First-principles data

1. VSe4 (space group C2/c): r2SCAN+rVV10 density 4.79 g/cm³, energy above competing phases 27 meV/atom, cohesive energy 3.64 eV/atom
2. NiGeP2 (space group P-1): GGA-PBE magnetic moment 0.00 μB/atom
3. sodium hexafluorozirconate (Na2ZrF6) (space group No. 162): the Bethe-Salpeter equation (on r2SCAN's bands) binding energy of the lowest singlet exciton by the Bethe-Salpeter equation 3.874 eV, height of the first bright exciton above the lowest singlet 530 meV, total oscillator strength of the first bright exciton 0.20 per nm³, best-polarised oscillator strength of the first bright exciton 0.3 per nm³, height of the lowest singlet exciton above the lowest triplet 303.4 meV
4. PtPbF4 (space group No. 140): r²SCAN density 8.31 g/cm³, energy above competing phases 88 meV/atom, cohesive energy 3.88 eV/atom
5. EuBrCl (space group P4/nmm): r2SCAN+rVV10 density 4.97 g/cm³, energy above competing phases 76 meV/atom, cohesive energy 4.28 eV/atom
6. uranyl chloride (UO2Cl2) (space group No. 62): r2SCAN+rVV10 calculated least direct gap 2.16 eV
7. Ni2In3 (space group P-3m1): GGA-PBE bulk modulus 94 GPa
8. lithium thiogermanate (Li4GeS4) (space group No. 121): r²SCAN calculated band gap 3.65 eV [measured: Li4GeS4 (orthorhombic, Pnma): band gap = 4.13 eV]
9. AuYSi (space group No. 187): r²SCAN shear modulus 48 GPa, Young's modulus 125 GPa
10. Mo9O25P (space group No. 1): r2SCAN+U magnetic moment 0.00 μB/atom
11. Ir2USi2 (space group No. 129): r²SCAN volume 16.8 Å³/atom [measured: volume = 16.25 Å³/atom (diffraction)]
12. elpasolite LuNaCs2Cl6: GGA-PBE volume 31.7 Å³/atom
13. VCrMnO4 (space group No. 74): r²SCAN density 4.89 g/cm³, energy above competing phases 5 meV/atom, cohesive energy 5.66 eV/atom
14. calcite-type aluminum orthoborate: a fit to the RPA's screening (on r2SCAN's bands) inverse range of the screening 1.55 Å⁻¹
15. silver chloride (AgCl) (space group No. 221): HSE calculated least direct gap 3.58 eV [measured: AgCl (phase not stated): smallest direct gap = 5.46 eV (4.2 K, exciton peak plus binding energy, optical absorption)]
16. CsPaS3 (space group Pnma): HSE calculated least direct gap 2.82 eV
17. BeCN2 (space group Pnma): r²SCAN calculated least direct gap 2.60 eV
18. HfSr2O4 (space group No. 64): r²SCAN volume 15.2 Å³/atom
19. InRbGe2Te6 (space group No. 1): r2SCAN+rVV10 density 5.12 g/cm³, energy above competing phases 1 meV/atom, cohesive energy 3.05 eV/atom
20. antiperovskite SnFe3N (space group No. 221): GGA-PBE formation energy 0.00 eV/atom
21. CoHf4P (space group No. 150): r²SCAN density 12.39 g/cm³, energy above competing phases 163 meV/atom, cohesive energy 6.14 eV/atom, states at Fermi level 0.74 per eV per atom
22. PbPF7 (space group No. 2): r2SCAN+rVV10 formation energy -2.82 eV/atom
23. barium manganese carbonate (BaMn(CO3)2) (space group No. 148): r²SCAN density 4.02 g/cm³, energy above competing phases 13 meV/atom, cohesive energy 5.84 eV/atom
24. potassium tetrafluoroaurate (KAuF4) (space group No. 140): r²SCAN electronic permittivity by r2SCAN 2.28
25. Sr2AgCs2I5 (space group No. 123): rev-vdW-DF2 magnetic moment 0.00 μB/atom
26. Rh2O3 (space group Ia-3): r²SCAN magnetic moment 0.00 μB/atom
27. La2TeI2 (space group No. 166): r2SCAN+rVV10 volume 38.4 Å³/atom
28. MoCaSr2O6 (space group No. 59): r²SCAN volume 14.2 Å³/atom [measured: MoCaSr2O6 (P21/c): volume = 13.79 Å³/atom (diffraction)]
29. spinel MgEr2Se4: r2SCAN+rVV10 (remark: 4f levels left out) calculated least direct gap 1.80 eV
30. CsHIF7 (space group No. 2): GGA-PBE volume 18.6 Å³/atom [measured: volume = 16.32 Å³/atom (120 K, diffraction)]
31. CoCs2BrF3 (space group No. 164): r²SCAN largest atomic moment 2.44 μB, magnetisation 0.00 T, lead of parallel spins over the best other order -1 meV per magnetic atom
32. pyroxene-type GaBiO3: HSE magnetic moment 0.00 μB/atom